- copper cobalt tin sulfide (Cu2CoSnS4) (Fmm2), [001] axis strained uniaxially by +1%: SevenNet-0 (machine-learned potential) average volume per atom 19.7 A^3/atom; vs experiment: unstrained Cu2CoSnS4 (I-42m): volume 19.63 Å³/atom (diffraction)
- SbInS2 (P-6m2): DFT-PBE average volume per atom 27.8 A^3/atom
- CSi3 (R3m): DFT-PBEsol average volume per atom 14.3 A^3/atom
- Mo3Ru3Al5 (Cm), +1.2% biaxial strain in the (001) plane: PET-OMat-S (machine-learned potential) average volume per atom 15.1 A^3/atom
- PtPd (Pm-3m): SevenNet-l3i5 (machine-learned potential) average volume per atom 15.7 A^3/atom
- Mg3Cu3As4 (P-43m): DFT-PBEsol average volume per atom 19.5 A^3/atom
- Hf3NbN4 (R-3m): DFT-PBE average volume per atom 11.5 A^3/atom
- Nb3MoCo12 (P4/mmm), (001) biaxial strain, ε = -1%: DFT-PBE average volume per atom 11.7 A^3/atom
- cubic SrRuO3 (Pm-3m), at 7.5 GPa: MACE-MPA-0 (machine-learned potential) average volume per atom 12.1 A^3/atom; vs experiment: SrRuO3 (Pnma) at ambient pressure: volume 12.08 Å³/atom (diffraction)
- Ge5C7 (P3m1), at 2 GPa: rVV10 average volume per atom 11.7 A^3/atom
- Ni3Cu2Al5 (P4/mmm), -3% uniaxial strain along [110]: DFT-PBEsol average volume per atom 12.1 A^3/atom
- monoclinic zirconia (P21/c), (010) biaxial strain, ε = -0.8%: rigid-ion Morse (force field) average volume per atom 11.7 A^3/atom; vs experiment: unstrained ZrO2 (P21/c): volume 11.74 Å³/atom (diffraction)
- Cd3CTe (Pmmm), pressurized to 2 GPa: PET-OMAD-S (machine-learned potential) average volume per atom 21.4 A^3/atom
- Mo3WS8 (Imm2), [100] axis strained uniaxially by +1.5%: GFN1-xTB (tight binding) (remark: doubtful: it relaxed to a cell whose proportions differ from the given one's by over 8%) average volume per atom 17.7 A^3/atom
- BTiN2Cl (I-4m2): PET-MAD-S 1.6 (machine-learned potential) average volume per atom 12.1 A^3/atom
- GeSi2N4 (Cc), [100] axis strained uniaxially by +0.8%: DFT-PBE average volume per atom 10.4 A^3/atom